Calculated properties

With r²SCAN+rVV10, we obtain for rhombohedral KBa2NH2 [R-3m, no. 166] a magnetic moment of 0.00 μB/atom.
Calculations on tetragonal KPb4S5 [I4/m, no. 87] with isotropic Eliashberg theory in r²SCAN yield a superconducting temperature by isotropic Eliashberg theory in r2SCAN of 5.8 K.
With DFT-PBEsol, we obtain for monoclinic YCBr [C2/m, no. 12] a magnetic moment of 0.00 μB/atom.
Calculations on tetragonal BaS3 [P-421m, no. 113] with DFT-HSE06 yield a computed band gap of 2.47 eV. As measured, BaS3 (P-421m) has an optical gap of 2.6 eV (give or take 0.1, at room temperature, from a Tauc plot of transmittance, on a polycrystalline film).